Calculated properties

Within SevenNet-0 (machine-learned potential), half-Heusler HfNiSn [F-43m, no. 216] is found to have an average volume per atom of 19.0 Å^3/atom. When it is measured, the volume is 18.76 Å³/atom (diffraction).
trigonal S5 Se3 Sn2 Zr2 [P3m1, no. 156] (under 8 GPa pressure) was studied in rev-vdW-DF2, where its average volume per atom equals 20.5 Å^3/atom.
Within PBEsol+DMFT, tetragonal Mn1 Pt2 Zr1 [P4/mmm, no. 123] (keeping the ZrMnRh2 lattice) is found to have a largest long-lived d-shell local moment in the paramagnetic state of 3.176 Bohr magnetons and a largest instantaneous d-shell magnetic moment of 3.399 Bohr magnetons.
Within PET-OMat-S (machine-learned potential), V2RuNi3 [P4/mmm] (remark: without LO-TO splitting) is found to have a highest phonon wavenumber at q = 0 (without LO–TO splitting) of 265 cm^-1.
monoclinic Ag5 Sb1 Te4 [C2/m, no. 12] was studied in PET-MAD-S 1.6 (machine-learned potential), where its lowest q = 0 optical phonon frequency ν_opt (minus sign if imaginary) equals -41.91 cm^-1.
rhombohedral C1 Si1 Ti1 W1 [R3m, no. 160] (biaxial ε∥ = -2.4%, (0001) plane) was studied in HSE06, where its theoretical VBM–CBM gap equals 0.00 eV.
Within MACE-MPA-0 (machine-learned potential), rhombohedral Eu3 Hg1 S1 Te3 [R3m, no. 160] is found to have an E_form of -1.33 eV per atom.
Within HSE06, orthorhombic O3 Sr1 Zr1 [Pnma, no. 62] (uniaxial strain ∥ [100]: +2.4%) is found to have a longest center-to-vertex distance in the O coordination polyhedron of 2.117 angstrom and an average strain perpendicular to the loading direction of -0.614 %.
tetragonal Co2 Cu1 Fe2 Ga2 Ni1 [P-4m2, no. 115] was studied in SevenNet-l3i5 (machine-learned potential), where its lowest q = 0 optical phonon frequency ν_opt (minus sign if imaginary) equals 124.4 cm^-1.
orthorhombic Nb1 O4 Sc1 [Cmmm, no. 65] (uniaxial strain ∥ [100]: -1.6%) was studied in PBEsol, where its effective mass of electrons equals 0.85 m_0.
Within LDA, trigonal Hg1 Se1 Si1 [P3m1, no. 156] (remark: without LO-TO splitting) is found to have a highest phonon wavenumber at q = 0 (without LO–TO splitting) of 304 cm^-1.
cubic Mo1 Ni3 [Pm-3n, no. 223] was studied in HSE06, where its bulk modulus B0 equals 253 GPa.